{"compound": "monoclinic SnSi₄CGe₄", "space_group": "Cm, #8", "method": "PBE", "length of lattice vector a [Å]": 12.85, "b [Å]": 3.838, "unit cell dimension c [Å]": 9.582}
{"compound": "orthorhombic Cs₂NF", "space_group": "Imm2, #44", "method": "PET-MAD-S 1.6 (machine-learned potential)", "mean atomic volume [Å3/atom]": 27}
{"compound": "orthorhombic Ag₂CuSn", "space_group": "Pmm2, #25", "system": "arsenic atom occupying a tin lattice site (site 1 of 2), 12.5% As", "method": "PBE", "near-Fermi-level density of states (DOS, window half-width ≈ 0.4 eV) [states/eV per atom]": 0.289}
{"compound": "pyrochlore La2Hf2O7", "space_group": "Fd-3m", "method": "PBE", "CBM effective mass [m_e]": 2.42}
{"compound": "Sc₂Sb₂Se₃Te₃", "system": "isolated sheet", "method": "r2SCAN", "remark": "doubtful", "conduction band minimum below the vacuum level [eV]": 4.6}
{"compound": "AlGa2N3", "space_group": "P-3m1", "system": "(10-10) surface, 7.7 Å film", "method": "WC", "remark": "doubtful: it includes the strain energy of another functional's geometry", "E_surf [J/m²]": 3.0}
{"compound": "rhombohedral YInN₂", "space_group": "R3̄m, #166", "method": "PBE", "calculated bandgap [eV]": 1.5}
{"compound": "monoclinic Mo₃VS₇Se", "space_group": "Cm, #8", "system": "neutral selenium antisite on the sulfur site (site 3 of 7), 24-atom cell, from the pure elements", "method": "PET-OMat-S (machine-learned potential)", "remark": "doubtful: it includes the strain energy of another functional's geometry", "E_form [eV]": 0.4}
{"compound": "Ca3Ga8", "space_group": "Immm", "system": "Zn substituting for Ga (site 2 of 4), 12.5% Zn", "method": "PBEsol", "remark": "doubtful: it relaxed to a cell whose proportions differ from the given one's by over 8%", "near-Fermi-level density of states (DOS, window half-width ≈ 0.4 eV) [states/eV per atom]": 0.333}
{"compound": "monoclinic HfSSe", "space_group": "C2/m, #12", "method": "GLLB-SC", "calculated minimum direct band gap [eV]": 1.394}
{"compound": "trigonal Cd₂ZnS₃", "space_group": "P3m1, #156", "system": "(112̄0)-oriented surface, 6.1 Å film", "method": "HSE06+D3(BJ)", "conduction band minimum below the vacuum level [eV]": 3.7}
{"compound": "Be2CdZnTe3Se", "space_group": "Cm", "method": "revPBE+D3", "heat of formation [eV/atom]": -0.3}
{"compound": "LiNbO3-type ZnTiO₃", "space_group": "R3c, #161", "system": "(112̄0)-oriented surface, 5.1 Å film", "method": "PBE", "mean nearest-neighbour (NN) spacing [Å]": 1.864, "film thickness measured between the outermost atomic centers [Å]": 4.375, "closest atom–atom distance [Å]": 1.761}
{"compound": "trigonal Ta₄CN", "space_group": "P3̄m1, #164", "system": "niobium atom occupying a tantalum lattice site (next to 3 C), 1 in 16", "method": "PBEsol", "length of lattice vector a [Å]": 3.095, "unit cell dimension c [Å]": 9.711, "average distance from the dopant site to its 3 nearest neighbors [Å]": 2.181, "relative change in volume per atom [%]": 0.106}
{"compound": "HfTiSe4", "space_group": "Pc", "system": "N substituting for Se (site 3 of 4), 1 in 16", "method": "PBEsol", "substitution energy [eV]": 1.0}
{"compound": "brizziite (NaSbO₃)", "method": "RPBE", "CBM effective mass [m_e]": 0.41}
{"compound": "hexagonal PbS", "space_group": "P6₃mc, #186", "system": "(112̄0)-oriented surface, 8.2 Å film", "method": "LAK", "ionization potential (IP) [eV]": 4.8, "measured": "PbS (Fm-3m): ionisation energy 5 eV (photoemission threshold)"}
{"compound": "Ru", "system": "(101̄0)-oriented surface, 9.3 Å film", "method": "EAM (force field)", "E_surf [J/m²]": 2.9}
{"compound": "monoclinic ordered Ta₀.₅Nb₀.₅Ru", "space_group": "P2/m, #10", "system": "(100)-oriented surface, 4.5 Å film", "method": "r2SCAN", "near-Fermi-level density of states (DOS, window half-width ≈ 0.2 eV) [states/eV per atom]": 0.751}
{"compound": "cubic Mg₂SiO₄", "space_group": "Fd3̄m, #227", "method": "HSE06+D4", "calculated widest band gap in the vicinity of the Fermi level [eV]": 6.625, "calculated HOMO-LUMO energy gap ΔEHL [eV]": 6.625, "measured": "Mg2SiO4 (forsterite, Pnma): band gap 8.7 eV (300 K, normal-incidence specular reflectance)"}
{"compound": "KCl", "method": "PET-OMat-S (machine-learned potential)", "mean atomic volume [Å3/atom]": 33, "measured": "volume 30.94 Å³/atom (diffraction)"}
{"compound": "hexagonal Hf₂S", "space_group": "P6₃/mmc, #194", "method": "PBE", "mean atomic volume [Å3/atom]": 19}
{"compound": "cubic NiSi₂", "space_group": "Fm3̄m, #225", "method": "PBE", "electronic density of states at the Fermi level N(EF) [states/eV per atom]": 0.299, "mean Fermi velocity ⟨vF⟩ [10⁵ m/s]": 6.832}
{"compound": "rhombohedral ordered SnSe₁.₇₅S₀.₂₅", "space_group": "R3m, #160", "method": "HSE06@PBE", "calculated bandgap [eV]": 1.0}
{"compound": "monoclinic In₂ScGaAl₂N₆", "space_group": "Cm, #8", "method": "PBEsol", "CBM effective mass [m_e]": 0.22}
{"compound": "Zn2SeTe", "space_group": "R3m", "system": "(11-20) surface, 4.1 Å film", "method": "r2SCAN", "conduction band minimum below the vacuum level [eV]": 2.9}
{"compound": "TaSe2", "space_group": "P63/mmc", "method": "optB88-vdW", "remark": "doubtful: it includes the strain energy of another functional's geometry", "heat of formation [eV/atom]": -0.8}
{"compound": "orthorhombic MnCoP", "space_group": "Pnma, #62", "system": "(010)-oriented surface, 3.4 Å film", "method": "PBEsol", "near-Fermi-level density of states (DOS, window half-width ≈ 0.2 eV) [states/eV per atom]": 0.855, "electron spin polarization in an energy window around EF [%]": -17.84, "largest atomic spin magnetic moment [μ_B]": 2.966}
{"compound": "orthorhombic PbCd₂S₃", "space_group": "Imm2, #44", "system": "(100)-oriented surface, 6.3 Å film", "method": "PBEsol", "conduction band minimum below the vacuum level [eV]": 3.6}
{"compound": "trigonal TiSSe", "space_group": "P3m1, #156", "system": "isolated sheet, 2 layers", "method": "optB88-vdW", "near-Fermi-level density of states (DOS, window half-width ≈ 0.2 eV) [states/eV per atom]": 0.238}
{"compound": "orthorhombic Y₂Hf₂Zr₃Ti", "space_group": "Fmm2, #42", "method": "PET-OMat-S (machine-learned potential)", "shear modulus (VRH average) [GPa]": 42.46, "Young's modulus (Voigt–Reuss–Hill average) [GPa]": 106.7, "ω_max(Γ) of the simulation cell [cm-1]": 192.6, "mixing enthalpy with respect to Pmm2 YHfZr₂ and Pmm2 YHfTi₂ [meV per atom]": 11.29}
{"compound": "WMoSe2S2", "space_group": "P-6m2", "method": "rev-vdW-DF2", "length of lattice vector a [Å]": 3.231, "unit cell dimension c [Å]": 12.74}